{"compound": "rutile GeO2", "space_group": "P42/mnm", "system": "+2% biaxial strain in the (100) plane", "method": "GGA-PBE", "remark": "doubtful", "static permittivity": 16.2, "observed": "unstrained GeO2 (P42/mnm): static permittivity = 14.5 (single crystal, in the basal plane, infrared reflectance)"}
{"compound": "ZrSiC2", "space_group": "P3m1", "method": "GGA-PBEsol", "volume [Å³ per atom]": 13.1}
{"compound": "AlN (aluminum nitride)", "system": "isolated sheet", "method": "GGA-PBE", "electron affinity [eV]": 2.42}
{"compound": "CdSiCl6", "system": "isolated sheet", "method": "GGA-PBE", "mean in-plane Young's modulus of the sheet [N/m]": 16.36}
{"compound": "ilmenite-type lithium niobate", "space_group": "R-3, rhombohedral", "method": "HSE06@PBE", "calculated band gap [eV]": 5.90, "observed": "LiNbO3 (R3c): band gap = 4.0 eV (approximate)"}
{"compound": "orthorhombic ordered Ge0.1Si0.9", "space_group": "Imm2, orthorhombic", "method": "PET-OMAD-S (machine-learned potential)", "remark": "without LO-TO splitting", "top optical phonon [cm⁻¹]": 499}
{"compound": "Ruddlesden-Popper Sr2HfO4", "space_group": "I4/mmm", "method": "GGA-PBE", "lattice constant a [Å]": 4.115, "lattice constant c [Å]": 12.83, "density [g/cm³]": 6.388, "mean distance to the nearest neighbour [Å]": 2.173}
{"compound": "chalcopyrite copper aluminum disulfide", "system": "+2% uniaxial strain along [100], other dimensions held", "method": "revPBE+D3(BJ)", "hole mass (harmonic mean over directions) [m_e]": 0.752, "observed": "unstrained CuAlS2 (I-42d): hole mass = 1.1 m_e (single crystal, heavy holes, topmost valence band V1, from exciton translation mass 1.0-1.3, exciton reflectivity analysis)"}
{"compound": "zinc-blende AlP", "space_group": "F-43m", "system": "+2.25% shear strain between [110] and [001]", "method": "GGA-PBE", "remark": "without LO-TO splitting", "top optical phonon [cm⁻¹]": 436, "observed": "unstrained AlP (F-43m): zone-centre TO phonon = 54.6 meV (300 K)"}
{"compound": "SnPtS2Se2", "space_group": "P3m1", "method": "PBE+D3(BJ)", "calculated band gap [eV]": 0.19}
{"compound": "rhombohedral Hg2NBr (bromide of Millon's base)", "space_group": "R3m, rhombohedral", "system": "at 8 GPa", "method": "PET-OMat-S+D3(BJ) (machine-learned potential)", "volume [Å³ per atom]": 21.1}
{"compound": "tetragonal Mg2Ni", "space_group": "I4/mcm, tetragonal", "method": "GGA-PBE", "energy relative to the P6222 structure [meV/atom]": 2.56}
{"compound": "monoclinic Al6P2As3Sb", "space_group": "Cm, monoclinic", "method": "r2SCAN+D3(BJ)", "remark": "doubtful: it includes the strain energy of another functional's geometry", "energy of formation [eV per atom]": -0.56}
{"compound": "orthorhombic PdAuCu2Sn2", "space_group": "Fmm2, orthorhombic", "method": "GGA-PBE", "lattice constant a [Å]": 5.657, "lattice constant b [Å]": 5.662, "lattice constant c [Å]": 13.44, "density [g/cm³]": 10.30, "mean distance to the nearest neighbour [Å]": 2.696}
{"compound": "monoclinic ordered WS0.75SeTe0.25", "space_group": "Cm, monoclinic", "system": "+1.6% uniaxial strain along [010], other dimensions held", "method": "r2SCAN+D3(BJ)", "hole mass (harmonic mean over directions) [m_e]": 0.808, "energy relative to the unstrained cell [meV/atom]": 3.177, "uniaxial stress, positive in tension [GPa]": 3.178}
{"compound": "L12 Pt3Fe", "space_group": "Pm-3m", "method": "GGA-PBEsol", "remark": "not the ground state", "net moment [μB per atom]": 1.09, "observed": "Pt3Fe (disordered fcc, Fm-3m): saturation moment per atom = 1 μB (disordered by cold working, low temperature)"}
{"compound": "cubic Mg3CTe", "space_group": "Pm-3m, cubic", "method": "HSE06@PBE", "calculated band gap [eV]": 1.45}
{"compound": "tetragonal CdO (cadmium oxide)", "space_group": "P42/mnm, tetragonal", "method": "MACE-MPA-0+D3(BJ) (machine-learned potential)", "shear modulus (Hill average) [GPa]": 14.48, "Young's modulus (Hill average) [GPa]": 41.08, "energy relative to the zinc blende structure [meV/atom]": 16.23, "Poisson's ratio (Hill average)": 0.419}
{"compound": "hexagonal ordered W0.5Mo0.5Te2", "space_group": "P-6m2, hexagonal", "system": "at 4 GPa", "method": "GW (G0W0@PBE)", "calculated band gap [eV]": 0.80}
{"compound": "PbAlSiH", "space_group": "P3m1", "system": "on the lattice of BaAlSiH", "method": "rVV10", "density of states at the Fermi level [states/eV per atom]": 0.161, "mean Fermi velocity [10⁵ m/s]": 4.855}
{"compound": "hexagonal HfCo3C4", "space_group": "P63/m, hexagonal", "method": "GGA-PBE", "lattice constant a [Å]": 7.738, "lattice constant c [Å]": 3.029}
{"compound": "trigonal ordered HgS0.5Se0.5", "space_group": "P3m1, trigonal", "method": "PET-MAD-S 1.6 (machine-learned potential)", "remark": "without LO-TO splitting", "top optical phonon [cm⁻¹]": 261}
{"compound": "orthorhombic MnFePtNi5", "space_group": "Pmm2, orthorhombic", "system": "on the lattice of MnFeCoNi5", "method": "BLYP", "density of states within about 0.2 eV of the Fermi level [states/eV per atom]": 0.843, "spin polarisation near the Fermi level [%]": -17.29, "largest spin moment on one atom [μB]": 3.141}
{"compound": "Sr2GaNbO6", "space_group": "P4/mmm", "method": "DFT-LDA", "remark": "doubtful", "mean electron mass [electron masses]": 0.40}